Formula, Space group, System, Functional, Remark, Result, lab value
Cd3HgTe4, R3m, -, PET-OMAD-S (machine-learned potential), -, mean atomic volume 34.4 Å³/atom, -
CrAs, I4_1md, -, r²SCAN, -, DOS within ~0.2 eV of EF 0.381 states/eV per atom; average band velocity magnitude at EF 3.595 10⁵ m/s; spin polarization near EF 96.35 %; maximum spin magnetic moment on a single atom 3.286 μ_B, "CrAs (MnP type, Pnma): ordered moment = 1.67 μB (for Cr, double helix)"
Mo3WSe8, Pm, -, HSE06+D3, -, mean atomic volume 20.2 Å³/atom, -
Fe2AlGe, P4/mmm, P4/mmm order with 67% unlike pairs, vdW-DF2, -, magnetization M 0.00 μB/atom, -
MgHgGe2P4, I-4, -, WC, -, calculated energy band gap 1.08 eV, -
TiZn2Al5, C2/m, +1% biaxial strain in the (010) plane, HSEsol, -, calculated energy band gap 0.00 eV, -
CsRhS2, R3m, -, r2SCAN+rVV10, -, ΔHf -0.96 eV/atom, -
CsKSnF6, P312, -, SevenNet-l3i5 (machine-learned potential), without LO-TO splitting, highest optical phonon frequency at Γ 500 cm⁻¹, -
NiPtAuZn, P4/mmm, spins ferromagnetic, LAK, doubtful: it includes the strain energy of another functional's geometry, ΔHf -0.19 eV/atom, -
ZrMn2Zn3, P4/mmm, -, TM, not the ground state, DOS within ~0.2 eV of EF 0.577 states/eV per atom; spin polarization near EF -0.80 %; maximum spin magnetic moment on a single atom 3.218 μ_B, -
chalcopyrite CuGaTe2, I-42d, +0.5% uniaxial strain along [110], PET-OMat-S (machine-learned potential), -, ΔE vs. the undeformed cell 0.154 meV per atom; uniaxial stress (tension positive) 0.338 GPa, -
TeSe3O8, Pm, +1% uniaxial strain along [010], rev-vdW-DF2, -, median of the optical transition energies 6.081 eV; ΔE vs. the undeformed cell 0.394 meV per atom; uniaxial stress (tension positive) 1.104 GPa, -
Mg3HgS2Se2, R3m, -, HSE, -, calculated energy band gap 2.15 eV, -
SnZnSe2, P3m1, at 4 GPa, vdW-DF2, -, mean atomic volume 27.9 Å³/atom, -
NiPt3Te4, Fmmm, +2% biaxial strain in the (001) plane, HSE, -, calculated energy band gap 0.00 eV, -
CrRh2Pb, I4/mmm, -, GGA-PBEsol, -, D_calc 12.54 g cm⁻³; average distance from each atom to its closest neighbor 2.753 Å; a 4.084 Å; cell length c 7.384 Å; average nearest-neighbor distance at the 12-coordinate Pb site 2.798 Å, -
Hg4SSe3, C2/m, -, r²SCAN, -, DOS within ~0.2 eV of EF 0.460 states/eV per atom, -
TaPd, P4/nmm, +1.5% biaxial strain in the (001) plane, r²SCAN, -, a 3.341 Å; cell length c 5.974 Å; D_calc 14.31 g cm⁻³; average distance from each atom to its closest neighbor 2.718 Å; shortest center-to-vertex distance in the Pd coordination polyhedron 2.718 Å; maximum first-shell Pd–neighbour separation r_max 3.341 Å, -
Mg3PdGa2Al3, P-62m, -, HSE, -, mean atomic volume 17.9 Å³/atom, -
CaPt2AlSi, P4/nmm, -, GGA-PBEsol, -, a 4.112 Å; cell length c 10.44 Å; D_calc 9.126 g cm⁻³; average distance from each atom to its closest neighbor 2.582 Å, -
FeCu12In3, P4/mmm, -, r²SCAN, -, ΔHf 0.06 eV/atom, -
LaTaO4, I4_1/a, at 20 GPa, PET-OMat-S (machine-learned potential), -, mean atomic volume 12.4 Å³/atom, LaTaO4 (Cmc21) at ambient pressure: volume = 13.72 Å³/atom (diffraction)
Hf2CAs, P6_3/mmc, -1% biaxial strain in the (0001) plane, HISS, -, DOS within ~0.2 eV of EF 0.347 states/eV per atom; ΔE vs. the undeformed cell 2.958 meV per atom; avg. in-plane stress (+ = tension) -3.160 GPa, -
Hg3Zn5S6Se2, P3m1, -, r²SCAN, doubtful: the cell may not be fully relaxed, shortest center-to-vertex distance in the Se coordination polyhedron 2.435 Å; maximum first-shell Se–neighbour separation r_max 2.625 Å, -